{"formula": "orthorhombic Rh3Ga intermetallic", "sg": "#69", "xc": "MACE-MPA-0 (machine-learned potential)", "V/N [Å^3/atom]": 14.1}
{"formula": "orthorhombic KIn2 intermetallic", "sg": "#74", "xc": "r2SCAN+SOC", "V/N [Å^3/atom]": 31.8}
{"formula": "orthorhombic Mo2Sn3Sb (molybdenum tin antimonide)", "sg": "#42", "xc": "HSE06", "V/N [Å^3/atom]": 20.4}
{"formula": "rhombohedral B2Ga2Al3As7", "sg": "#160", "xc": "GFN1-xTB (tight binding)", "V/N [Å^3/atom]": 19.9}
{"formula": "monoclinic Hg3CdZnSTe4", "sg": "#8", "xc": "MACE-MPA-0 (machine-learned potential)", "V/N [Å^3/atom]": 33.3}
{"formula": "SiGe7", "sg": "P-4m2", "case": "at 4 GPa", "xc": "HSE06", "V/N [Å^3/atom]": 21.5}
{"formula": "cubic BP", "sg": "#225", "experiment": "BP (F-43m): volume 11.68 Å³/atom (diffraction)", "xc": "LDA", "V/N [Å^3/atom]": 9.7}
{"formula": "LaAg2Al2", "sg": "I4/mmm", "xc": "PET-OMAD-S (machine-learned potential)", "remark": "doubtful: it relaxed to a cell whose proportions differ from the given one's by over 8%", "V/N [Å^3/atom]": 20.7}
{"formula": "orthorhombic IrRuCu2Al4 intermetallic", "sg": "#35", "xc": "PET-OMat-S (machine-learned potential)", "V/N [Å^3/atom]": 13.5}
{"formula": "triclinic ZnAgCuSiSTe3", "sg": "#1", "case": "(001) biaxial strain, ε = -0.8%", "xc": "MACE-MPA-0 (machine-learned potential)", "V/N [Å^3/atom]": 26.5}
{"formula": "triclinic AlGaIn4P2As4", "sg": "#1", "xc": "SCAN+rVV10", "V/N [Å^3/atom]": 25.1}
{"formula": "cubic MgSnTe (magnesium tin telluride)", "sg": "#216", "xc": "LDA", "V/N [Å^3/atom]": 30.3}